Calculated properties

1. Zr3Bi2As in Cmcm: r²SCAN+SOC (remark: doubtful: it includes the strain energy of another functional's geometry) ΔEf -0.70 eV/atom
2. Al₃Zn₃Ta₂ in Pmmm: PET-OMat-S (machine-learned potential) lowest ω_opt(Γ) (< 0 if imaginary) 96.07 cm^-1
3. Al₂CoIr₂VTi₂ in I222: PBEsol magnetic moment per atom 0.38 μB per atom
4. MoV₂Se₆ in P1̄: r²SCAN+rVV10 average volume per atom 20.4 Å^3/atom
5. GaNiPdMn in I4̄m2, +1% (001) biaxial strain: SCAN magnetic moment per atom 1.10 μB per atom
6. Zn₅CdS₄Te₂ in R3: r2SCAN (remark: without LO-TO splitting) top zone-centre optical mode 314 cm^-1
7. ThTlAuSe3 in Cmcm: MACE-MPA-0 (machine-learned potential) ΔEf -1.03 eV/atom
8. HfCaN₂ in Pmmn: PET-OMat-S (machine-learned potential) ΔEf -1.49 eV/atom
9. Mn₃AsCl₂Br in Pm, -1.5% (010) biaxial strain: r2SCAN DOS within ~0.2 eV of EF 0.453 states/eV per atom, spin polarization near EF -77.81 %, largest atomic spin magnetic moment 4.454 μB
10. Mg₂Pb₃Se₂Te₃ in Immm: HSE06 computed band gap 1.42 eV
11. C₂H₆Br₅SeTa in Cmc2₁: r²SCAN+rVV10+SOC average volume per atom 19.6 Å^3/atom
12. WMg₃N₄ in C2/m, -0.5% (001) biaxial strain: r2SCAN average volume per atom 12.0 Å^3/atom
13. SnSc₆Te₄S in C2/m, same cell size and shape as Sc₆GeTe₄S: HSE06 DOS within ~0.4 eV of EF 0.430 states/eV per atom
14. AgCuBa₂Sb₂ in P6̄m2, uniaxial strain ε = +1% along [112̄0]: PET-MAD-S 1.6 (machine-learned potential) average volume per atom 30.8 Å^3/atom
15. In₆NP₃As₂ in Pm: r2SCAN average volume per atom 24.6 Å^3/atom
16. ZrHfGe₂As₂ in P4mm: LDA DOS within ~0.2 eV of EF 0.356 states/eV per atom
17. CuSrF₆ in R3̄m: SevenNet-0 (machine-learned potential) (remark: without LO-TO splitting) top zone-centre optical mode 505 cm^-1
18. β-cristobalite-type GeO2 in I-42d: GAM computed lowest direct bandgap 3.904 eV; vs measured: GeO2 (rutile, P42/mnm): band gap = 4.68 eV (10 K, optical absorption)
19. PtCu2 in P-3m1: WC DOS within ~0.2 eV of EF 0.363 states/eV per atom, average vF 8.140 10⁵ m/s
20. MgGeIn₂Ga₂O₈ in Cm: PBEsol hole effective mass mh* harmonically averaged over directions 1.912 m_e
21. CoFe₂Pt₃ in Pmm2: PBEsol magnetic moment per atom 1.40 μB per atom
22. TiZnCl₆ in Fm3̄m: TASK (remark: doubtful) hole effective mass mh* harmonically averaged over directions 1.330 m_e
23. Ta2Al3 in I4/mmm: MACE-MPA-0 (machine-learned potential) ΔEf -0.15 eV/atom; vs measured: Ta2Al3 (phase not stated): formation enthalpy = -94.6 kJ/mol (298 K, Knudsen effusion mass spectrometry)
24. Zn₃Sn₃SeTe₅ in P2/m: PBEsol DOS within ~0.4 eV of EF 0.286 states/eV per atom